Simulation summary

Mg3Cd2ZnSe6 in Cm, No. 8 | LDA | computed max. energy gap near EF 1.599 eV | computed E_gap (HOMO-LUMO) 1.599 eV
ordered InP0.5Sb0.5 in P-4m2, No. 115, Sn(Sb) defect, sublattice concentration 1/8 | LDA (remark: doubtful: it includes the strain energy of another functional's geometry) | substitutional energy 0.81 eV
ordered InAs0.5Sb0.5 in R3m, No. 160, (11-20) surface plane, film thickness 6.7 Å | PBEsol | ⟨dNN⟩ 2.702 angstrom | film thickness measured between the outermost atomic centers 5.226 angstrom | shortest nearest-neighbor distance 2.615 angstrom
GaSb, V(Sb)^{0} defect, Sb-rich case, periodic cell with 32 atoms | PBE (remark: doubtful: it includes the strain energy of another functional's geometry) | defect formation enthalpy ΔHf 2.40 eV
InGa3Se3S in P3m1, Al substituting for In, 1 in 4 | PBE+D3(BJ) | unit cell dimension a 3.779 angstrom | c-axis lattice parameter 15.91 angstrom | mean distance between the dopant and its 4 nearest neighbours 2.444 angstrom | per-atom volume change ΔV/V0 -0.988 %
InGaPAs in P3m1, (11-20) surface, 8.3 Å film | r²SCAN+D3(BJ) (remark: doubtful: it includes the strain energy of another functional's geometry) | surface energy γ 0.73 J m⁻²
TaRu2Al in P4/mmm, No. 123, Zn(Al) defect, sublattice concentration 1/8 | PBE | DOS near EF (about ±0.4 eV) 0.207 states/eV per atom
anatase TiO2 in I41/amd | LDA | heat of formation -3.46 eV atom⁻¹; vs lab value: formation enthalpy = -940 kJ/mol (anatase, 298 K)
TaMo4, (0001) film, about 14 Å thick ({111} on the underlying cubic axes), with W for the outermost Mo | PBEsol | DOS near EF (about ±0.2 eV) 0.702 states/eV per atom
Ag | PBE | Poisson's ratio (Hill) 0.361 | polycrystalline longitudinal elastic wave velocity vl 3.577 km s⁻¹ | polycrystalline transverse sound velocity 1.668 km s⁻¹ | Debye temperature ΘD from the average sound velocity 214.1 K; vs lab value: Poisson's ratio = 0.37 (fcc), longitudinal speed of sound = 3704 m/s (293 K), transverse speed of sound = 1590 m/s (from measured elastic properties), Debye temperature = 225 K (bulk)
CsCl-type MnRh | PET-OMat-S (machine-learned potential) | volume per atom 13.9 A^3/atom; vs lab value: volume = 14.10 Å³/atom (diffraction)
L10 PdAu | PET-OMAD-S (machine-learned potential) | Debye temperature ΘD from the average sound velocity 203.1 K
PdPb2 in I4/mcm, (101) surface, 4.5 Å film | PBEsol | work function 4.14 eV
Ta in Im-3m, No. 229, (110) surface plane, film thickness 21.1 Å | PW91 | work function 4.76 eV; vs lab value: work function = 4.75 eV (single crystal, (110) face, thermionic emission)
MoPt2-type VPt2 in Immm, No. 71, (001) surface plane, film thickness 16.8 Å | PBE | DOS near EF (about ±0.2 eV) 1.058 states/eV per atom
KScNb2O6 in P4/mmm, No. 123 | PBE | DOS near EF (about ±0.4 eV) 0.496 states/eV per atom